Calculated properties

Be2Al3As3Te2 (Imm2) / r2SCAN / net spin moment 0.00 μ_B/atom
orthorhombic Ti2O3F2 (Cmmm, No. 65) / r2SCAN+U+rVV10 / cell volume per atom 12.7 A^3/atom
cubic Ti3VC3N (Pm-3m, No. 221) / r2SCAN / cell volume per atom 9.6 A^3/atom
hexagonal Ta2WC3 (P6_3/mmc, No. 194) / r2SCAN / cell volume per atom 10.8 A^3/atom
trigonal BeCrO4 (P3_121, No. 152) / r2SCAN+rVV10 / modulus of elasticity in shear 27 GPa / Young's modulus (Y) 63 GPa
Ti2TaAu2B4 (P-3m1), (0001) surface / r2SCAN (remark: on (0001), next to Au) / r²SCAN barrier height E_b for dissociative chemisorption of gaseous H2O 1.43 eV / energy barrier for H2O dissociation from the molecularly adsorbed state (r²SCAN) 1.70 eV / H2O dissociation TS energy (r2SCAN) 1.43 eV
triclinic La4Ti26N39 (P-1, No. 2) / r2SCAN / theoretical density 4.57 g/cc / energy relative to the most stable decomposition products 38 meV atom⁻¹ / cohesive energy (E_coh) 6.35 eV atom⁻¹ / N(E_F) 0.15 per eV per atom
PdTi4Te8 (P3m1), (0001) surface, slab: large / BEEF-vdW, on RPBE's structures / Cl adsorption energy (BEEF-vdW) 0.26 eV
monoclinic SnSi2O5 (P2_1/c, No. 14) / HSE06 / theoretical smallest direct gap 4.61 eV / bandgap calculated with spin–orbit coupling (SOC) 4.43 eV / theoretical density 2.67 g/cc / energy relative to the most stable decomposition products 37 meV atom⁻¹
monoclinic Tl2TiO3 (P2_1/m, No. 11) / HSE06 / theoretical smallest direct gap 2.18 eV / bandgap calculated with spin–orbit coupling (SOC) 2.10 eV
cubic Ge(SeO3)2 (Pa-3, No. 205) / r2SCAN+rVV10 / theoretical bandgap 4.09 eV; vs experiment: Ge(SeO3)2 (P21/c): band gap 5.27 eV (powder, optical diffuse reflectance)
monoclinic Sc6Cu2O (10-4) surface (P2_1/c, No. 14) / r2SCAN+rVV10 / work function Φ 3.80 eV
orthorhombic ordered TiGe0.5Si1.5 (Amm2, No. 38) / r2SCAN / net spin moment 0.00 μ_B/atom
tetragonal Sc8InS4 (I4/m, No. 87) / r2SCAN / modulus of elasticity in shear 43 GPa / Young's modulus (Y) 109 GPa
tetragonal PrCo2Ge2 (I4/mmm, No. 139) / r2SCAN / E_form -0.53 eV atom⁻¹
monoclinic Ag3F2 (C2/m, No. 12) / r2SCAN+rVV10 / E_form -0.97 eV atom⁻¹
trigonal Co2Ga3 (01-11) surface (P-3m1, No. 164) / r2SCAN (remark: on (01−11), O next to Co and Ga, H to Co) / r2SCAN dissociative adsorption energy of H2O (adjacent fragments) -0.79 eV
Ba4SiTe2 (I-42d), (112) surface / r2SCAN (remark: may be polar) / specific surface energy 0.52 J m⁻²
tetragonal Mg2RhCuSb2 (I-42d, No. 122) / r2SCAN+rVV10 / E_form -0.46 eV atom⁻¹
tetragonal LiBaTeF (101) surface (P4/nmm, No. 129) / r2SCAN / specific surface energy 0.52 J m⁻²
orthorhombic Ge2ClF3 (P2_12_12_1, No. 19) / r2SCAN+rVV10 / modulus of elasticity in shear 8 GPa / Young's modulus (Y) 21 GPa
monoclinic Mn2CoNiGe2 (P2_1/m, No. 11) / r2SCAN / net spin moment 1.36 μ_B/atom
rhombohedral Ba4Zn4Ge19 (01-12) surface (R3c, No. 161) / r2SCAN (remark: perhaps lowered by a distortion) / specific surface energy 0.76 J m⁻²
Na2MnPt3 (R-3m) / r2SCAN / cell volume per atom 17.7 A^3/atom
trigonal Zr13Te18 (P-31m, No. 162) / r2SCAN+D3 / E_form -0.97 eV atom⁻¹
B1 YS (001) surface / r2SCAN / work function Φ 2.25 eV
Na7O2(PO4) (Pna21) / r2SCAN / theoretical density 2.50 g/cc / cohesive energy (E_coh) 3.89 eV atom⁻¹
cubic PtAlSi (F-43m, No. 216) / r2SCAN / bulk modulus B_0 166 GPa
cubic Li3YN2 (Ia-3, No. 206) / HSE06 / E_form -0.84 eV atom⁻¹
HfGeBi (P4/nmm) / r2SCAN / bulk modulus B_0 98 GPa
cubic CaCu4Au3O12 (Im-3, No. 204) / r2SCAN / theoretical density 8.66 g/cc / energy relative to the most stable decomposition products 58 meV atom⁻¹ / cohesive energy (E_coh) 3.81 eV atom⁻¹ / N(E_F) 0.59 per eV per atom
orthorhombic CaIrZn (112) surface (Cmcm, No. 63) / r2SCAN / specific surface energy 1.18 J m⁻²